DFT results

WMoS2Se2 in P-6m2, #187 was studied in SCAN (remark: doubtful: it includes the strain energy of another functional's geometry), where its heat of formation equals -0.75 eV atom⁻¹.

Sr2CoO2Cl2 in I4/mmm, #139 was studied in DFT (LDA), where its magnetic moment per atom equals 0.32 μ_B/atom.

Within SevenNet-0 (machine-learned potential), the Mg-Cu-Ag-Al compound Mg4CuAg3Al4 in P2/m, #10 is found to have a volume per atom of 17.9 A^3/atom.

Within DFT-PBEsol, ZnHg3S4 (zinc mercury sulfide) in I-42m, #121 is found to have a minimum optical phonon frequency ω_min at the Γ point (imaginary modes negative) of 29.20 cm^-1.

Within WC, ZnTiN2 in I-42d is found to have an effective mass of electrons of 0.70 m₀.

rhombohedral barium metatitanate (+0.5% uniaxial strain parallel to [11-20]) was studied in DFT (LDA), where its calculated energy band gap equals 2.19 eV. As measured, unstrained BaTiO3 (P4mm) has a band gap of 3.4 eV.

Within HSE06+D3(BJ), 4H(a)-tantalum(IV) selenide ((0001) plane strained biaxially by -1%) is found to have a volume per atom of 20.0 A^3/atom. In experiments on unstrained TaSe2 (P63/mmc), the volume is 21.58 Å³/atom (diffraction).

Co5Al4Ge (cobalt aluminum germanide) in P4/mmm, #123 was studied in DFT-PBEsol, where its volume per atom equals 11.4 A^3/atom.

Y2TeSe in R3m, #160 (uniaxial ε_[11-20] = +1.5%, ε⊥ = 0) was studied in DFT (LDA), where its electronic DOS in a window of about ±0.2 eV centered on the Fermi energy equals 0.208 states/eV per atom.

CuSiAsO in R3m, #160 was studied in DFT-HSE06, where its calculated lowest direct bandgap equals 1.633 eV and its reciprocal of the direction-averaged inverse hole effective mass equals 0.327 m₀.

Ti2W2GeSi in P4mm, #99 was studied in DFT-HSE06, where its electronic DOS in a window of about ±0.2 eV centered on the Fermi energy equals 0.521 states/eV per atom.

Within r²SCAN+D3(BJ), the Ti-Nb-V-W compound TiNbVW in F-43m, #216 (external pressure of 6 GPa) is found to have an electronic DOS in a window of about ±0.2 eV centered on the Fermi energy of 1.523 states/eV per atom and a mean magnitude of the group velocity on the Fermi surface of 4.071 10⁵ m/s.